First-principles data

When MgO (Fm-3m) is measured, the Poisson's ratio is 0.18 (rock salt, 293 K), the longitudinal speed of sound is 9.699 km/s (rock salt, 298 K, Hill average from single-crystal constants, ultrasonic pulse), the transverse speed of sound is 5.963 km/s (polycrystal, 308 K, ultrasonic interferometry) and the Debye temperature is 946 K (limit as T approaches 0 K). We ran r²SCAN+D3(BJ) on B1 MgO and found that its Poisson's ratio (Hill average) is 0.179, its longitudinal speed of sound in a polycrystal is 10.01 km/s, its transverse speed of sound in a polycrystal is 6.258 km/s and its elastic Debye temperature is 983.4 K.

We ran PBE on AlGa3N4 [Pm-3m] and found that its Poisson's ratio (Hill average) is 0.218, its longitudinal speed of sound in a polycrystal is 8.117 km/s, its transverse speed of sound in a polycrystal is 4.872 km/s and its elastic Debye temperature is 759.3 K.

As measured, Sb (rhombohedral, R-3m) has a Poisson's ratio of 0.33 (polycrystal, derived from measured elastic moduli). When Sb [Pm-3m, cubic] is calculated with LDA, the Poisson's ratio (Hill average) is 0.311.

We ran PBE on vacancy-ordered double perovskite Rb2SnBr6 [Fm-3m] and found that its Poisson's ratio (Hill average) is 0.279, its longitudinal speed of sound in a polycrystal is 2.077 km/s, its transverse speed of sound in a polycrystal is 1.150 km/s and its elastic Debye temperature is 114.2 K.

When cubic PdSe₂ is calculated with LDA, the Poisson's ratio (Hill average) is 0.376, the longitudinal speed of sound in a polycrystal is 4.373 km/s, the transverse speed of sound in a polycrystal is 1.949 km/s and the elastic Debye temperature is 244.6 K.

When L12 Ti₃Au is calculated with PBEsol, the Poisson's ratio (Hill average) is 0.413, the longitudinal speed of sound in a polycrystal is 4.596 km/s, the transverse speed of sound in a polycrystal is 1.768 km/s and the elastic Debye temperature is 235.8 K.

We ran PBE on CsRbSnBr6 [F-43m] and found that its Poisson's ratio (Hill average) is 0.280, its longitudinal speed of sound in a polycrystal is 1.887 km/s, its transverse speed of sound in a polycrystal is 1.043 km/s and its elastic Debye temperature is 102.7 K.

We ran r²SCAN+rVV10 on B2 AlRh [Pm-3m, cubic] (in the unit cell of MnRh) and found that its Poisson's ratio (Hill average) is 0.280, its longitudinal speed of sound in a polycrystal is 6.205 km/s, its transverse speed of sound in a polycrystal is 3.429 km/s and its elastic Debye temperature is 475.1 K.

We ran r²SCAN+SOC on Cs3As [Fm-3m] (at 2 GPa) and found that its Poisson's ratio (Hill average) is 0.364.

When ZnSO4 [F-43m] is calculated with PBEsol, the Poisson's ratio (Hill average) is 0.444, the longitudinal speed of sound in a polycrystal is 6.277 km/s, the transverse speed of sound in a polycrystal is 1.992 km/s and the elastic Debye temperature is 250.1 K.

As measured, Li (P63/mmc) has a Debye temperature of 355 K (hcp, calorimetric, low-temperature limit). As measured, Li (bcc, Im-3m) has a Poisson's ratio of 0.36 (polycrystal, derived from measured elastic moduli). As measured, Li (phase not stated) has a transverse speed of sound of 2820 m/s, or 2.82 km/s (83 K). When hcp Li [P6₃/mmc, hexagonal] is calculated with PBEsol (remark: doubtful), the Poisson's ratio (Hill average) is 0.353, the transverse speed of sound in a polycrystal is 2.794 km/s and the elastic Debye temperature is 344.4 K.

As measured, PbTe (NaCl type, Fm-3m) at ambient pressure has a longitudinal speed of sound of 2900 m/s and a transverse speed of sound of 1600 m/s. As measured, PbTe (cubic, Fm-3m) at ambient pressure has a Poisson's ratio of 0.27 (polycrystal, 293 K, isotropic average from single-crystal data). As measured, PbTe (rocksalt, Fm-3m) at ambient pressure has a Debye temperature of 168 K (single crystal, calorimetric, thermal relaxation calorimetry). When PbTe [Fm-3m] (at 4 GPa) is calculated with WC, the Poisson's ratio (Hill average) is 0.285, the longitudinal speed of sound in a polycrystal is 3.537 km/s, the transverse speed of sound in a polycrystal is 1.939 km/s and the elastic Debye temperature is 204.1 K.